First-principles data

Calculations on ScNi$_{5}$ (space group Cmmm, no. 65) with r²SCAN yield a volume of 11.8 Å³ per atom. When ScNi5 (P6/mmm) is measured, the volume is 12.34 Å³/atom (diffraction).
Calculations on FeSi-type ruthenium monosilicide (under biaxial strain of +0.75% in the (001) plane) with HSE yield a calculated smallest direct gap of 0.881 eV, an energy relative to the unstrained cell of 1.533 meV/atom and a mean in-plane stress, positive in tension of 2.655 GPa. As measured, unstrained RuSi (P213) has a band gap of 0.26 eV (electrical transport).
Calculations on beta-rubidium silanide with r²SCAN yield a volume of 18.2 Å³ per atom.
Calculations on TiZnGa$_{2}$ (space group C2/m, no. 12) with r²SCAN yield a lattice constant a of 5.557 Å, a lattice constant b of 5.558 Å, a lattice constant c of 3.845 Å, a density of 7.067 g/cm³, a mean distance to the nearest neighbour of 2.748 Å and a mean distance from Zn to its 12 nearest neighbours of 2.759 Å.
Calculations on Ti2Mo2S5Se3 (space group P3m1) (+3.38% shear strain between [11-20] and [1-100]) with r2SCAN+D3(BJ) yield a density of states within about 0.4 eV of the Fermi level of 0.234 states/eV per atom, an energy relative to the unstrained cell of 4.119 meV/atom and a shear stress of 2.029 GPa.
Calculations on BiSb$_{3}$S$_{4}$Te$_{2}$ (space group Pm, no. 6) with r2SCAN+D3(BJ) (remark: doubtful: the cell and its end members may not have kept one structure) yield an energy of mixing from Bi2S2Te and Sb2S2Te in the R-3m structure of -9.203 meV/atom.
With PET-OMat-S (machine-learned potential), we obtain for Sn5C2Ge3 (space group Cm) a volume of 23.7 Å³ per atom.
With r²SCAN, we obtain for Mg$_{2}$AuGaSe$_{4}$ (space group I$\bar{4}$2m, no. 121) (pressure: 6 GPa) a lowest optical phonon at the zone centre (negative if imaginary) of -26.69 cm⁻¹.